Computed values

With PBEsol, we obtain for rhombohedral Tl$_{3}$AsS$_{3}$ (R3m, #160) (under biaxial strain of +1% in the (11-20) plane) a harmonic mean of the directional hole effective masses of 0.381 m_e, an E$_{strained}$ − E$_{unstrained}$ of 0.539 meV per atom and a mean biaxial stress (tension positive) of 0.369 GPa. Calculations on tetragonal RuWTa$_{2}$ (P4/mmm, #123) (uniaxial strain ε = +1.5% along [110]) with PET-OMat-S (machine-learned potential) (remark: without LO-TO splitting) yield a highest-frequency Γ mode without LO–TO splitting of 206 cm^-1. Calculations on triclinic Zr$_{2}$TiHfO$_{8}$ (P-1, #2) (under biaxial strain of +3% in the (001) plane) with MACE-MPA-0 (machine-learned potential) yield an E$_{strained}$ − E$_{unstrained}$ of 20.83 meV per atom and a mean biaxial stress (tension positive) of 8.598 GPa. With PBEsol, we obtain for a two-dimensional crystal of FeCdPBr (remark: not the ground state) a calculated VBM–CBM gap of 0.00 eV. With GFN1-xTB (tight binding), we obtain for tetragonal ordered W$_{0.875}$Mo$_{0.125}$ (P-4m2, #115) (uniaxial strain ε = -2% along [110]) a V/N of 17.7 Å³/atom. Calculations on orthorhombic Ni$_{2}$CoSi$_{6}$ (Immm, #71) (under biaxial strain of +2.25% in the (001) plane) with LDA yield a D(E) averaged from about 0.2 eV below to about 0.2 eV above E$_{F}$ of 0.170 states/eV per atom, an E$_{strained}$ − E$_{unstrained}$ of 13.43 meV per atom and a mean biaxial stress (tension positive) of 7.237 GPa. With PET-OMAD-S (machine-learned potential), we obtain for orthorhombic In$_{2}$Mg$_{2}$Ba$_{4}$Si$_{3}$Ge (Fmm2, #42) (uniaxial strain ε = -0.5% along [001]) a V/N of 29.7 Å³/atom. With RPBE, we obtain for trigonal NbTiCrN$_{3}$ (P-3m1, #164) (uniaxial strain ε = +3.6% along [0001]) a calculated VBM–CBM gap of 0.00 eV. Calculations on FeSi-type RuGe with PBEsol yield a unit-cell edge length a of 4.827 Å, a ρ of 10.26 g/cc, a mean distance to the closest neighbouring atom of 2.445 Å and a shortest interatomic distance involving Ru of 2.445 Å. In the lab, it shows a = 4.846 Å (FeSi type, x-ray diffraction). With r2SCAN, we obtain for tetragonal Co$_{2}$SO$_{6}$ (P4$_{2}$/mnm, #136) a calculated gap between occupied and unoccupied bands at the sampled k-points (may overestimate the band gap, reported as 0 below 0.1 eV) of 0.62 eV. With PBEsol, we obtain for InGaN2 (P3m1) (-2.4% biaxial strain in the (0001) plane) (remark: doubtful: the gap is so narrow that the bands may be crossed or inverted) a calculated minimum direct band gap of 0.114 eV. When In0.5Ga0.5N (alloy, wurtzite, P63mc) is measured, the band gap is 1.75 eV (film, 295 K, optical absorption). With PET-MAD-S 1.6 (machine-learned potential), we obtain for monoclinic Sn$_{5}$Cu$_{6}$ (C2/c, #15) a V/N of 17.7 Å³/atom. In the lab, it shows a volume of 17.78 Å³/atom (diffraction).